First-principles data

lead iron tantalate in P4/mmm, #123 was studied in WC (remark: not the ground state; doubtful: it includes the strain energy of another functional's geometry), where its formation energy equals -1.78 eV atom⁻¹.

AlPN2 in Pmma was studied in rev-vdW-DF2, where its formation energy equals -0.22 eV atom⁻¹.

C4Ge2Si3Sn3 in P3m1, #156 was studied in DFT (LDA) (remark: doubtful: it includes the strain energy of another functional's geometry), where its formation energy equals 0.46 eV atom⁻¹.

D03-ordered triiron aluminide was studied in WC (remark: doubtful: it includes the strain energy of another functional's geometry), where its formation energy equals -0.19 eV atom⁻¹. As measured, it has a formation enthalpy of -78 kJ/mol (assessed experimental data).

Within PET-OMAD-S (machine-learned potential), LaIn3Si2 in P6/mmm is found to have a formation energy of 0.02 eV atom⁻¹.

HfO6Sr2Ti in P4/m, #83 was studied in DFT-PBE (remark: doubtful: it includes the strain energy of another functional's geometry), where its formation energy equals -3.25 eV atom⁻¹.

Within SevenNet-l3i5 (machine-learned potential), Ba2O6SnTi in P4/mmm, #123 is found to have a formation energy of -2.64 eV atom⁻¹.

Within DFT-PBEsol, BaSrZr2O6 in P4/mmm is found to have a formation energy of -3.50 eV atom⁻¹.

A 2D sheet of Al4SSe3 was studied in PBE+D3(BJ) (remark: doubtful: it includes the strain energy of another functional's geometry), where its formation energy equals -0.67 eV atom⁻¹.

Within r2SCAN+rVV10, CdGa4Se8Zn in C2, #5 (remark: doubtful: it includes the strain energy of another functional's geometry) is found to have a formation energy of -0.73 eV atom⁻¹.

Bi4O8PbSr in Amm2, #38 was studied in PW91 (remark: doubtful: it includes the strain energy of another functional's geometry), where its formation energy equals -1.36 eV atom⁻¹.

Within rSCAN, a 2D sheet of calcium iodide (remark: doubtful: it includes the strain energy of another functional's geometry) is found to have a formation energy of -2.00 eV atom⁻¹.